compound	symmetry	system	method	remark	result	measured
YGaN2	No. 156	-3% equibiaxial strain in (0001)	SevenNet-l3i5 (machine-learned potential)	-	E(ε) − E(0) 13.37 meV/atom; average in-plane stress (tensile positive) -4.949 GPa	-
β-CoAl	-	-1% equibiaxial strain in (001)	r2SCAN	-	density of states within about 0.2 eV of the Fermi energy 0.348 states/eV per atom; average vF 2.945 10⁵ m/s; direction-averaged Drude plasma frequency 3.830 eV; intraband plasma energy for polarisation parallel to the basal plane 3.772 eV; c-axis unscreened plasma energy 3.945 eV; product of resistivity and electron mean free path, averaged over directions 19.50 10⁻¹⁶ Ω m²	-
RuRhAgTi	No. 216	-	r2SCAN	-	volume per atom 14.9 Å³/atom	-
In2GaP3	No. 119	-	PBEsol	-	vt (polycrystal) 2.834 km s⁻¹; ΘD (elastic) 328.0 K	-
BeZnSe2	No. 160	+0.5% equibiaxial strain in (0001)	PBEsol	-	volume per atom 19.7 Å³/atom	-
PtS	No. 131	-	PET-OMAD-S (machine-learned potential)	-	volume per atom 18.3 Å³/atom	volume = 18.36 Å³/atom (diffraction)
rock-salt ScS	Fm-3m	+1% biaxial strain in the (111) plane	RPBE	-	volume per atom 18.5 Å³/atom	unstrained ScS (Fm-3m): volume = 17.23 Å³/atom (diffraction)
CuAgAl2S4	No. 82	-	PBEsol	-	electron effective mass 0.21 m_0	-
antifluorite Li2Te	No. 225	uniaxially strained by -1.2% along [111]	LDA (VWN)	-	electron effective mass 0.35 m_0	-
zincblende SiC	-	+2% equibiaxial strain in (110)	MEAM (force field)	-	E(ε) − E(0) 11.46 meV/atom; average in-plane stress (tensile positive) 8.728 GPa	-
zincblende InP	No. 216	uniaxially strained by -1.2% along [110]	TPSS	-	calculated Eg 0.57 eV	unstrained InP (zincblende, F-43m): band gap = 1.34 eV (300 K, direct)
Y2AlN3	No. 164	-	PBEsol	-	elastic modulus C33 378.2 GPa; elastic modulus C44 109.2 GPa; ν (Hill average) 0.279; longitudinal wave velocity of the polycrystalline aggregate 7.541 km s⁻¹; vt (polycrystal) 4.177 km s⁻¹; ΘD (elastic) 600.1 K	-
Al2BP3	I-4m2	+1% uniaxial strain along [100]	LDA	-	electron effective mass 0.33 m_0	-
AuCd-type MoPt	-	-	PW91+SOC	doubtful: the average over energy may be far from the value at the Fermi level itself, and can even change the other way	density of states within about 0.2 eV of the Fermi energy 0.734 states/eV per atom	-
O3-NaRhO2	-	(0001) plane strained biaxially by -4.5%, remaining dimensions unchanged	PBEsol	-	average nearest-neighbor distance ⟨dNN⟩ 2.084 Å; minimum first-shell coordination distance d_min of O 2.023 Å; longest O–X distance (X = first-shell neighbor) 2.023 Å	-
YCdPb	F-43m	-	LDA	-	volume per atom 26.6 Å³/atom	-